B-tantala, -1% biaxial strain in the (001) plane; r²SCAN; theoretical smallest valence-to-conduction band gap at the same k-point 3.946 eV [measured: unstrained Ta2O5 (Amm2): band gap 4.0 eV (powder, diffuse reflectance)]
SrB$_{2}$PtO$_{6}$ (space group R$\bar{3}$), +1% biaxial strain in the (11-20) plane; r2SCAN0; theoretical band gap E$_{g}$ 5.05 eV